Computed values

Within HISS, Ga4GeS4 in Pa-3, no. 205 is found to have a calculated electronic band gap at the HISS level of 3.32 eV and an offset of the lowest direct gap above the band gap calculated with HISS of 0.00 eV.
Within r2SCAN+DMFT at 600 K with a fixed double counting, paramagnetic, CoTaTe2 in P21/c, no. 14 (double counting: fixed, bands: r2scan, kelvin: 600) is found to have a DMFT spectral gap in the paramagnetic state of 0.0 eV, a DMFT mass enhancement of 1.30, a DMFT Sommerfeld coefficient per mole of formula units of 5.7 mJ/(mol K²), a largest screened local moment along one axis from paramagnetic DMFT of 0.20 μB and a max. local √⟨m_z²⟩ (DMFT) of 1.40 μB.
BaSiTe3 in P-1, no. 2 was studied in r2SCAN+rVV10, where its gravimetric O2 uptake in the first step equals 2.9 %.
PbSc3N2 in P63/mmc, no. 194 was studied in GGA-PBEsol, where its rigidity modulus equals 90 GPa and its Young's modulus of elasticity equals 220 GPa.
Within HSE06, Cu2MgSiTeSe3 in Cm, no. 8 is found to have a calculated bandgap of 1.78 eV.
Within r²SCAN, KC3O5N4H in P-1, no. 2 is found to have a magnetic moment of 0.00 μB per atom.
Ca4ZnO5 in C2/m, no. 12 was studied in r²SCAN, where its theoretical density equals 3.93 g/cc, its decomposition energy (negative if stable) equals 64 meV atom⁻¹ and its atomization energy per atom equals 5.24 eV atom⁻¹.
Within r2SCAN+rVV10, the (230) wurtzite-stannite Li2CdGeS4 surface is found to have a surface energy σ of 0.44 J/m2.
Within diffusion Monte Carlo on cohesion (with LDA's fixed nodes), NaBaI3 in P21/c is found to have an E_coh (DMC) of 3.20 eV atom⁻¹.
orthorhombic Mo2C was studied in r²SCAN, where its incompressibility equals 308 GPa. As measured, it has a bulk modulus of 307 GPa (by high-pressure x-ray diffraction).
the (001) Rb2CoF4 surface in I4/mmm, no. 139 was studied in r²SCAN, where its ionization potential (IP) equals 2.99 eV.
SnTe5 in P2/m was studied in r2SCAN+rVV10, where its formation energy per atom equals -0.06 eV atom⁻¹.